Crystal, Symmetry, Case, lab value, Functional, Remark, Result
PbSi2Ge3, P1, -, -, PBEsol, -, density of states within about 0.4 eV of the Fermi level 0.096 states/eV per atom
Cs2Ca2Br5Cl, I4/mmm, -, -, PET-OMat-S+D3(BJ) (machine-learned potential), doubtful: the cell and its end members may not have kept one structure, energy of mixing from CsCaBr3 and CsCaCl3 in the Pm-3m structure 1.246 meV/atom
TiNbB2, Amm2, "(010) surface, 6.5 Å film", -, r2SCAN, -, work function 3.93 eV
CdH2O2, P-3m1, -, -, LDA, -, hole mass (harmonic mean over directions) 1.097 m_e
(11-20) Ga2AlP2Sb surface, P3m1, 6.1 Å thick film, -, PET-MAD-S 1.6 (machine-learned potential), -, surface energy 0.73 J/m2
Li2AgCd, F-43m, -, -, PBEsol, -, elastic constant C44 33.00 GPa; Poisson's ratio (Hill average) 0.376
TaWSe4, -, "Sb incorporated on the W sublattice in a sheet, Sb doping level: 25%", -, PBE, -, height between the outermost atoms 3.439 Å; mean distance from the doped site to its 6 nearest neighbours 2.792 Å; change in area per atom 3.872 %
CdZnSnO4, Imma, "neutral Cd antisite on the Sn site, 28-site supercell", -, PBE, -, net spin moment of the cell 1.987 μB; largest spin moment on one atom 0.183 μB
GaSe, P63/mmc, -, GaSe (P-6m2): volume 24.14 Å³/atom (diffraction), MACE-MPA-0 (machine-learned potential), -, volume 21.9 Å³/atom
pyrite-type CdS2, Pa-3, "(001) surface, 6.3 Å film", -, HSE06@PBE, -, calculated band gap 2.20 eV
In4SbP3, P-43m, "neutral In vacancy, 32-atom cell", -, PBEsol, doubtful, net spin moment of the cell 0.464 μB; largest spin moment on one atom 0.031 μB
SnHgSeTe, Pm, "Al incorporated on the Hg sublattice (next to 1 Se and 5 Te), biaxial ε_∥ = -1.6% on (100) ≡ {100}_tet, doping level 1/8", -, PET-OMat-S (machine-learned potential), doubtful: it includes the strain energy of another functional's geometry, substitution energy -0.85 eV
(110) γ-copper iodide surface, F-43m, 10.6 Å thick film, -, PET-MAD-S 1.6+D3(BJ) (machine-learned potential), -, surface energy 0.30 J/m2
InAs (indium arsenide), I-4m2, -, -, PBE, -, density of states within about 0.4 eV of the Fermi level 0.405 states/eV per atom
Sr2ScVO6, I4/m, -, -, PBEsol, -, lattice constant a 5.525 Å; lattice constant c 7.908 Å; density 5.051 g/cm³; mean distance to the nearest neighbour 2.040 Å; shortest distance between two atoms 1.874 Å
(0001) Hf3Sb surface, P6_3/mmc, 7.7 Å thick film, -, LDA, -, work function 4.29 eV